According to GGA-PBEsol, Ba2CN2Br2 [C2/m] has a mean atomic volume of 25.8 Å³ per atom.
At the r²SCAN level, Ta2VIr3Rh3Co3 [P-1] shows a mean atomic volume of 13.4 Å³ per atom.
At the EAM (force field) level, FeCoNi5Pt [Immm] shows a mean atomic volume of 11.2 Å³ per atom.
At the GGA-PBEsol level, In2Ga2STe3 [Cm] shows a mean atomic volume of 24.9 Å³ per atom.
At the PET-OMAD-S (machine-learned potential) level, NbV2W9 [Immm] shows a mean atomic volume of 15.4 Å³ per atom.
At the r²SCAN level, Sc2MnRh3 [Cmmm] shows a mean atomic volume of 15.6 Å³ per atom.
According to PET-OMat-S (machine-learned potential), Ba4SnPbBi5 [Pm] has a mean atomic volume of 39.6 Å³ per atom.
According to MACE-MPA-0 (machine-learned potential), Cu4Hg2SiGeS4Se4 [P1] has a mean atomic volume of 21.9 Å³ per atom.
According to r²SCAN, Ge6TeSe5 [Cm] has a mean atomic volume of 24.6 Å³ per atom.
At the SevenNet-l3i5+D3(BJ) (machine-learned potential) level, Cu2CdSiTe4 [Pmn2_1] shows a mean atomic volume of 27.3 Å³ per atom.
At the r²SCAN level, MnIr3 [Pm-3m] shows a mean atomic volume of 13.9 Å³ per atom.
At the r²SCAN level, K4Hf3TiS8 [R-3m] shows a mean atomic volume of 21.6 Å³ per atom.
Experimentally, Na2CO3 (C2/m) has a volume of 11.52 Å³/atom (diffraction). According to r²SCAN, hexagonal Na2CO3 has a mean atomic volume of 12.0 Å³ per atom.
At the GGA-PBEsol level, Mn2FeAs [F-43m] shows a mean atomic volume of 11.2 Å³ per atom.
At the optB88-vdW level, MoRu2Ni2 [Fmm2] shows a mean atomic volume of 13.1 Å³ per atom.
According to r²SCAN, YNi2Al2 [I4/mmm] has a mean atomic volume of 16.2 Å³ per atom.
According to r²SCAN, BaAlGaB2O7 [R3] has a mean atomic volume of 15.3 Å³ per atom.
When BaMoO4 (I41/a) is measured, the volume is 16.67 Å³/atom (298 K, diffraction). At the r2SCAN+rVV10 level, scheelite-type BaMoO4 shows a mean atomic volume of 16.5 Å³ per atom.
At the rev-vdW-DF2 level, InSb5Te9 [P31m] shows a mean atomic volume of 33.1 Å³ per atom.
At the B3LYP level, Ba3As2O2Se6 [P-3m1] shows a mean atomic volume of 31.3 Å³ per atom.
At the HSE level, Ag2HgGeS2Te2 [C2] shows a mean atomic volume of 27.3 Å³ per atom.
At the r²SCAN level, Ni2CoCu5Al8 [Amm2] shows a mean atomic volume of 12.3 Å³ per atom.
At the MACE-MPA-0 (machine-learned potential) level, TiPd4Al3 [R-3m] shows a mean atomic volume of 14.9 Å³ per atom.
According to GGA-PBEsol, SrNi2Ge [R-3m] has a mean atomic volume of 18.6 Å³ per atom.